Computed values

WMo2Si6 [C222]; PBE (remark: doubtful: it includes the strain energy of another functional's geometry); ΔHf -0.39 eV atom⁻¹
YSc3In2P6 [C2/m]; MACE-MPA-0 (machine-learned potential); ΔHf -0.90 eV atom⁻¹
α-quartz GeO2; PBE; ΔHf -1.59 eV atom⁻¹; vs lab value: formation enthalpy = -550 kJ/mol (298 K, thermochemical tables)
ScIn3Al2N6 [Cm]; rSCAN (remark: doubtful: it includes the strain energy of another functional's geometry); ΔHf -0.83 eV atom⁻¹
Hg3S2Te [P3m1]; r²SCAN; ΔHf -0.18 eV atom⁻¹
CaH2GeO4 [I-42d]; r²SCAN; ΔHf -1.99 eV atom⁻¹
Ta2WPtSi4 [Pm]; r²SCAN (remark: doubtful: it includes the strain energy of another functional's geometry); ΔHf -0.18 eV atom⁻¹
Sn4PbGeTe6 [C2/m]; r²SCAN; ΔHf -0.25 eV atom⁻¹
NiCuAl [F-43m]; LDA (remark: doubtful: it includes the strain energy of another functional's geometry); ΔHf -0.03 eV atom⁻¹
HfZrGeSiO8 [Pm]; PBE; ΔHf -2.68 eV atom⁻¹
ordered SnSe1.25S0.75 [P1]; PBEsol; ΔHf -0.28 eV atom⁻¹
Hg4ZnCdTe6 [C2]; PBE; ΔHf -0.20 eV atom⁻¹
Sc3AlGa2N6 [C2/m]; PBE (remark: doubtful: it includes the strain energy of another functional's geometry); ΔHf -1.04 eV atom⁻¹
LaPt2GeSi [Pmm2]; PBE (remark: doubtful: it includes the strain energy of another functional's geometry); ΔHf -0.98 eV atom⁻¹
In3AsSb2 [I-4m2]; LAK (remark: doubtful: it includes the strain energy of another functional's geometry); ΔHf -0.33 eV atom⁻¹
Zr2TiPdSi4 [Pm]; TPSS; ΔHf -0.71 eV atom⁻¹
TiMoSi2 [Pmn2_1]; PBEsol; ΔHf -0.59 eV atom⁻¹
TaNbC2 [P-6m2]; SevenNet-l3i5 (machine-learned potential); ΔHf -0.17 eV atom⁻¹
MnBi [P63/mmc]; SevenNet-0 (machine-learned potential); ΔHf 0.20 eV atom⁻¹; vs lab value: formation enthalpy = -4.7 kcal/mol (298 K)
ordered Si0.125Ge0.875 [R3]; PBE; ΔHf 0.15 eV atom⁻¹
In2GaAs3 [P3m1]; PBE (remark: doubtful: it includes the strain energy of another functional's geometry); ΔHf -0.25 eV atom⁻¹
GeSb2SeTe3 [R3m], sheet, thickness 1 layer; r2SCAN+rVV10 (remark: doubtful: it includes the strain energy of another functional's geometry); ΔHf -0.10 eV atom⁻¹
InGa2Al2PAs4 [Cm]; PBEsol+D3(BJ) (remark: doubtful: it includes the strain energy of another functional's geometry); ΔHf -0.27 eV atom⁻¹
La3Pt3InGa2 [Amm2]; r²SCAN; ΔHf -1.12 eV atom⁻¹